Computed values

crystal & space group & system & method & remark & result & experimental value \\
\hline
CuIrNiAl & R3m, #160 & - & SevenNet-l3i5 (machine-learned potential) & - & elastic constant C44 36.34 GPa & - \\
KLiBi2O6 & R32, #155 & -2% uniaxial strain along [1-100] & DFT-PBEsol & - & energy relative to the unstrained cell 2.494 meV/atom; uniaxial stress, positive in tension -2.754 GPa & - \\
ordered AlP0.5Sb0.5 & P3m1, #156 & - & RPBE & - & formation energy -0.3 eV per atom & - \\
HfGe3O8 & Pmmm, #47 & - & PW91 & - & computed band gap 0.8 eV & - \\
Nb2MoReS8 & Pmm2 & +1.6% uniaxial strain along [100] & TPSS & - & density of states within about 0.4 eV of the Fermi level 0.240 states/eV per atom & - \\
2H-CdI2 & P-3m1 & - & DFT (LDA) & - & shear modulus (Hill average) 11.15 GPa; Young's modulus (Hill average) 28.63 GPa; energy relative to the R-3m structure -0.62 meV/atom & shear modulus 8.51 GPa (CdI2 type, 298 K, Hill average from single-crystal constants, Brillouin scattering) \\
ordered InAs0.25Sb0.75 & P3m1, #156 & - & DFT-PBEsol & - & volume 33 Å³ per atom & - \\
ordered In0.5Ga0.5Se & - & two-dimensional (2D) nanosheet, +0.8% uniaxial strain along a shortest lattice vector & HSE06@PBE & - & computed band gap 2.4 eV & - \\
Hf3Zr3SiN7 & I4mm, #107 & - & PET-OMAD-S (machine-learned potential) & - & formation energy -1.6 eV per atom & - \\
As & - & two-dimensional (2D) nanosheet, +2% biaxial strain in its plane & PBE+D3 & doubtful & energy relative to the unstrained cell 6.682 meV/atom & - \\
ordered Al0.5Ga0.5Sb & P-4m2, #115 & - & DFT-PBEsol & - & density 4.901 g/cm³; mean distance to the nearest neighbour 2.653 Å; lattice constant a 4.337 Å; lattice constant c 6.127 Å; mean distance from the Sb site to its 4 nearest neighbours 2.655 Å & - \\
rock-salt TaC & - & - & optB88-vdW & - & density of states within about 0.2 eV of the Fermi level 0.317 states/eV per atom; mean Fermi velocity 9.554 10⁵ m/s & - \\
InBiSb2 & P-4m2, #115 & on the lattice of InAuSb2 & DFT-PBE & - & computed band gap 0.0 eV & - \\
MoReS2Se2 & - & two-dimensional (2D) nanosheet, -1.6% biaxial strain in its plane & DFT-PBEsol & - & density of states within about 0.2 eV of the Fermi level 0.469 states/eV per atom & - \\
2H β-GaSe & - & at 1.5 GPa & PBE+D3(BJ) & - & lowest optical phonon at the zone centre (negative if imaginary) 26.34 cm⁻¹ & - \\
NbMo2 & P-3m1, #164 & +1.2% biaxial strain in the (0001) plane & PET-OMAD-S (machine-learned potential) & - & lowest optical phonon at the zone centre (negative if imaginary) 181.8 cm⁻¹ & - \\
LiPdGa2 & Fm-3m, #225 & at 15 GPa & DFT-PBEsol & without LO-TO splitting & highest zone-center phonon 425 cm⁻¹ & - \\
dolomite-type BaB2TiO6 & - & +3% uniaxial strain along [0001] & DFT-PBEsol & - & lattice constant a 4.997 Å; lattice constant c 16.79 Å; density 4.153 g/cm³; mean distance to the nearest neighbour 1.571 Å; shortest distance from O to its first shell of neighbours 1.377 Å; longest distance from O to its first shell of neighbours 1.377 Å & unstrained BaB2TiO6 (R-3): a = 5.026, c = 16.397 Å (single crystal, single-crystal X-ray diffraction) \\
CoCu & P4/mmm & - & MEAM (force field) & - & volume 12 Å³ per atom & - \\
VHfCN & R3m, #160 & - & DFT-PBE & - & formation energy -1.0 eV per atom & - \\
ordered Sn1.5Ge0.5Pb & Imm2, #44 & - & DFT-PBE & - & bulk modulus 32 GPa & - \\
K5CuSe3 & P-62m & - & hybrid DFT (HSE06) & - & computed smallest direct gap 1.690 eV & - \\
Ag2PdSnO4 & I-4m2, #119 & - & SevenNet-l3i5 (machine-learned potential) & - & volume 14 Å³ per atom & - \\
InGaSbAs & R3m, #160 & - & PBE+D3(BJ) & - & density of states within about 0.2 eV of the Fermi level 0.116 states/eV per atom & - \\